| compound | symmetry | case | observed | method | theoretical minimum vertical gap between the valence and conduction bands [eV] |
|---|---|---|---|---|---|
| YMnO3 (yttrium manganate) | P6_3cm | - | optical gap 1.35 eV (powder, absorption edge) | revPBE | 0.59 |
| alpha-anhydrous beryllium sulfate | - | - | - | DFT-HSE06 | 9.21 |
| FeGa3 | P42/mnm | - | - | BEEF-vdW | 0.73 |
| BaO8SeV2 | Pnma | - | band gap 2.13 eV (powder, UV-vis diffuse reflectance) | PBE+U | 2.05 |
| antifluorite K2O | Fm-3m | - | - | HSE06+D3 | 4.01 |
| CaMgSi (calcium magnesium silicide) | Pnma | - | band gap 0.26 eV (photoemission) | PBE0 | 0.90 |
| NaSb | P21/c | on the r2SCAN+rVV10 structure | band gap 0.82 eV | PBE0 | 1.71 |
| B3CsGeO7 | Pna2_1 | geometry optimized with r2SCAN | band gap 5.76 eV | HISS | 7.76 |